{"formula": "Mo2 S2 Se1 Te1", "sg": "Cm", "case": "ultrathin sheet, 2L", "xc": "HSE06@PBE", "calculated band-gap energy [eV]": 0.88}
{"formula": "Ga2PAs", "sg": "P3m1", "observed": "Ga2PAs (alloy, F-43m): band gap = 2.0 eV (300 K)", "xc": "DFT (PBE)", "calculated band-gap energy [eV]": 0.71}
{"formula": "rhombohedral tungsten disulphide", "case": "ultrathin sheet, 3L", "observed": "WS2 (R3m): optical gap = 1.95 eV (film, 1 layer, 295 K, micro-photoluminescence peak)", "xc": "r²SCAN+rVV10", "calculated band-gap energy [eV]": 1.25}
{"formula": "In8 S3 Se4 Te1", "case": "ultrathin sheet", "xc": "hybrid DFT (HSE06)", "calculated band-gap energy [eV]": 2.30}
{"formula": "MgZn4O5", "sg": "I-4", "observed": "Zn0.8Mg0.2O (alloy, wurtzite, P63mc): optical gap = 3.75 eV (film, 300 K, nominal composition, Mg fraction 0.1725 by EDX, Tauc plot of absorption)", "xc": "DFT (r2SCAN)", "calculated band-gap energy [eV]": 1.68}
{"formula": "Cd1 Se1 Sn1 Te1(11-20)", "sg": "R3m", "case": "8.5 Å thick", "xc": "DFT (LDA)", "calculated band-gap energy [eV]": 0.58}
{"formula": "ordered W0.5Mo0.5Te2", "sg": "Cm", "case": "ultrathin sheet, 2L", "xc": "DFT (LDA)", "calculated band-gap energy [eV]": 1.01}
{"formula": "ordered Cd0.6Hg0.4Te(100)", "sg": "I-4m2", "case": "4.6 Å thick", "xc": "DFT (PBEsol)", "calculated band-gap energy [eV]": 1.46}
{"formula": "rock-salt potassium fluoride(001)", "case": "10.6 Å thick", "observed": "bulk KF (Fm-3m): band gap = 10.5 eV", "xc": "DFT (PBEsol)", "calculated band-gap energy [eV]": 5.35}
{"formula": "elemental iron (Fe)", "sg": "Fm-3m", "case": "(111) surface, 9.8 Å thick", "observed": "bulk Fe (Im-3m): band gap = 0 eV (a metal, no gap)", "xc": "DFT (r2SCAN)", "remark": "doubtful", "calculated band-gap energy [eV]": 0.00}
{"formula": "Hf2 S6 Zr1", "sg": "C2/m", "xc": "HSE06@PBE", "calculated band-gap energy [eV]": 1.67}
{"formula": "ordered Sn0.5Si0.5O2", "sg": "Cmmm", "xc": "hybrid DFT (HSE06)", "calculated band-gap energy [eV]": 4.40}
{"formula": "caesium hexafluorozirconate (Cs2ZrF6)", "sg": "P-3m1", "case": "(10-10) surface, 16.1 Å thick", "xc": "HSE06@PBE", "calculated band-gap energy [eV]": 8.49}
{"formula": "Si2CGe", "sg": "Cm", "case": "(010) surface, 3.5 Å film", "xc": "DFT (PBEsol)", "calculated band-gap energy [eV]": 0.85}
{"formula": "Mg4Se3Te", "sg": "Cm", "case": "(010) surface, 8.6 Å film", "xc": "DFT (PBEsol)", "calculated band-gap energy [eV]": 2.57}
{"formula": "Al1 Ga1 In3 P5(010)", "sg": "Cm", "case": "4.0 Å thick", "xc": "DFT (PBEsol)", "calculated band-gap energy [eV]": 1.85}
{"formula": "ordered Ba0.8Sr0.2", "case": "(100) slab, film thickness ~11 Å, {210}-oriented with respect to the parent cubic axes, Ca in place of the outermost Ba", "xc": "revPBE", "calculated band-gap energy [eV]": 0.00}
{"formula": "Ga1 O3 Y1", "sg": "R3c", "xc": "DFT (PBE)", "calculated band-gap energy [eV]": 3.42}
{"formula": "brookite TiO2", "sg": "Pbca", "case": "(010) surface, 4.6 Å film", "observed": "bulk TiO2 (brookite, Pbca): band gap = 3.0 eV", "xc": "hybrid DFT (HSE06)", "calculated band-gap energy [eV]": 5.01}
{"formula": "Li8SeS3", "sg": "Pm-3m", "xc": "DFT (PBE)", "calculated band-gap energy [eV]": 3.09}
{"formula": "Br3 Pb1 Tl1", "sg": "Pnma", "xc": "revPBE", "calculated band-gap energy [eV]": 2.79}
{"formula": "Ga3 Ge4 Te4 Tl1", "sg": "Cm", "case": "ultrathin sheet, 2L", "xc": "PBE+D3", "remark": "doubtful: the gap is so narrow that the bands may be crossed or inverted", "calculated band-gap energy [eV]": 0.09}
{"formula": "Ag3 Bi1 In2 O6(010)", "sg": "C2/m", "case": "15.3 Å thick", "xc": "DFT (PBEsol)", "calculated band-gap energy [eV]": 1.52}
{"formula": "HfO2", "sg": "P-3m1", "case": "sheet, 1 layer", "observed": "bulk HfO2 (phase not stated): band gap = 5.8 eV", "xc": "DFT (LDA)", "calculated band-gap energy [eV]": 4.89}
{"formula": "zinc tin antimonide (ZnSnSb2)", "sg": "Fdd2", "observed": "ZnSnSb2 (I-42d): band gap = 0.4 eV", "xc": "PBE0", "calculated band-gap energy [eV]": 1.18}
{"formula": "Ta1 W2", "sg": "P-3m1", "xc": "DFT (PBEsol)", "calculated band-gap energy [eV]": 0.00}
{"formula": "ordered Mg0.5Zn0.5Cl2", "sg": "C2/m", "xc": "PBE+D3", "calculated band-gap energy [eV]": 4.40}
{"formula": "ordered Zn0.5Cd0.5S", "sg": "P-4m2", "xc": "HSE06@PBE", "calculated band-gap energy [eV]": 2.33}
{"formula": "Cs1 F1 K1 O3 P1", "sg": "Pnma", "xc": "HSE06@PBE", "calculated band-gap energy [eV]": 6.57}
{"formula": "ordered Cs0.5Rb0.5I", "case": "(11-20) slab, film thickness ~11 Å, {110}-oriented with respect to the parent cubic axes, Tl in place of the outermost Rb", "xc": "hybrid DFT (HSE06)", "calculated band-gap energy [eV]": 4.34}
{"formula": "Ag1 Cs2 O4 V1", "sg": "Cmc2_1", "xc": "DFT (PBEsol)", "calculated band-gap energy [eV]": 2.65}
{"formula": "LuScGe2O7", "sg": "C2", "xc": "DFT (PBE)", "calculated band-gap energy [eV]": 3.98}